DFT results

orthorhombic NaInTe$_{2}$O$_{6}$ in Pbca by PBE0 -> calculated bandgap 5.13 eV
wittichenite (Cu$_{3}$BiS$_{3}$) by r²SCANh -> calculated bandgap 1.63 eV [experiment: optical gap 1.45 eV (approximate value)]
tetragonal CuLaOSe in P4/nmm by rVV10 -> calculated bandgap 1.36 eV [experiment: band gap 2.82 eV (tetragonal, direct)]
cubic SrB$_{6}$ in Pm$\bar{3}$m, on the r2SCAN structure by HSE06 with spin-orbit coupling -> calculated bandgap 0.41 eV [experiment: band gap 1.15 eV (cubic hexaboride, single crystal, ARPES)]